Computed values

[LDA (VWN)] GeSn3O8 (Immm): calculated E_gap = 0.91 eV
[DFT-PBE] Pb2Li7 (Cmmm, No. 65), uniaxially strained by +1.5% along [100]: calculated E_gap = 0.00 eV
[HSE06@PBE] Zn5MgO6 (P3m1, No. 156): calculated E_gap = 2.82 eV
[HSE06@PBE] tetragonal magnesium difluoride, -3.6% (001) biaxial strain: calculated E_gap = 9.58 eV [experiment: unstrained MgF2 (P42/mnm): band gap = 12.4 eV (reflectance)]